Formula & Space group & Case & Functional & Remark & Result & experimental value \\
\hline
C$_{18}$H$_{16}$S$_{2}$ & P2$_{1}$/c, no. 14 & - & r2SCAN+D3(BJ) & doubtful: two programs disagree under rVV10 & b lattice parameter 7.885 Å & - \\
C10H18Br2N4S2Sn & P-1 & -2.4% uniaxial strain along [010] & r2SCAN+D3(BJ) & - & b lattice parameter 7.080 Å; average distance from each atom to its closest neighbor 1.218 Å & C10H18Br2N4S2Sn (P-1): a = 8.641, b = 7.236, c = 7.337 Å (293 K, X-ray diffraction, on the paper's own axes) \\
PtAuF4 & C2/m & - & DFT (PBEsol) & doubtful & b lattice parameter 6.593 Å; unit cell dimension c 4.322 Å; mean bond length between the Au site and its 6 nearest neighbours 2.388 Å & - \\
C$_{6}$H$_{18}$F$_{2}$N$_{2}$Pd & C2/m, no. 12 & - & r2SCAN+rVV10 & doubtful & b lattice parameter 7.318 Å; mean bond length between the F site and its 3 nearest neighbours 1.985 Å & - \\
coronene (C$_{24}$H$_{12}$) & - & at 1 gigapascals & r2SCAN+D3(BJ) & doubtful: two programs disagree under rVV10 & b lattice parameter 4.541 Å; relative volume variation -6.166 % & C24H12 (P21/c): a = 10.085, b = 4.691 Å (single crystal, 295 K, single-crystal X-ray diffraction, on the paper's own axes) \\
LiCuGa2Se2S2 & C2 & - & HSE06 hybrid DFT & doubtful: two programs disagree under PBEsol & b lattice parameter 10.74 Å; mean bond length between the Ga site and its 4 nearest neighbours 2.355 Å & - \\
C$_{11}$H$_{15}$CuCl$_{2}$N$_{2}$O$_{2}$ & P1, no. 1 & at 1 gigapascals & r2SCAN+D3(BJ) & doubtful: two programs disagree under rVV10 & b lattice parameter 6.058 Å; smallest first-neighbour distance of hydrogen 0.974 Å & - \\
BiP & C2/m & at 0.5 GPa & r2SCAN meta-GGA & - & b lattice parameter 3.261 Å; unit cell dimension c 6.461 Å; mass density 6.777 g/cm3; average distance from each atom to its closest neighbor 2.444 Å; d$_{avg}$ (Bi site to first-shell neighbours) 2.681 Å & - \\
Ni$_{3}$Se & Cmcm, no. 63 & - & DFT (PBEsol) & doubtful & b lattice parameter 5.686 Å & - \\
LiO$_{2}$I & Cmcm, no. 63 & - & rev-vdW-DF2 & doubtful & b lattice parameter 7.306 Å & - \\
C$_{14}$H$_{4}$S$_{12}$ & P$\bar{1}$, no. 2 & +3% uniaxial deformation along [010] & HSE06+D3 & - & b lattice parameter 6.726 Å; average distance from each atom to its closest neighbor 1.432 Å; smallest first-neighbour distance of carbon 1.085 Å; longest C bond length in the first coordination shell 1.349 Å & - \\
Na$_{3}$LiSe$_{4}$ & Amm2, no. 38 & - & HSE06 hybrid DFT & doubtful: two programs disagree under PBEsol & b lattice parameter 9.861 Å; unit cell dimension c 9.190 Å & - \\
HNiSe$_{2}$ & Pmn2$_{1}$, no. 31 & - & r2SCAN+rVV10 & doubtful: two programs disagree under rev-vdW-DF2 & b lattice parameter 7.625 Å & - \\
Si$_{5}$S$_{6}$ & C2/m, no. 12 & +1.6% uniaxial deformation along [100] & r2SCAN meta-GGA & doubtful & b lattice parameter 10.68 Å; unit cell dimension c 6.290 Å; average distance from each atom to its closest neighbor 2.337 Å; smallest first-neighbour distance of silicon 2.322 Å; longest Si bond length in the first coordination shell 2.847 Å & - \\
C$_{7}$H$_{8}$N$_{4}$S & P2$_{1}$, no. 4 & - & r2SCAN+D3(BJ) & - & b lattice parameter 5.407 Å; unit cell dimension c 17.17 Å; mass density 1.504 g/cm3; average distance from each atom to its closest neighbor 1.190 Å; β (conventional cell) 91.65 degrees & - \\
Ni$_{2}$CuSe$_{6}$ & C2/m, no. 12 & +2% uniaxial deformation along [010] & DFT (PBEsol) & - & b lattice parameter 3.638 Å & - \\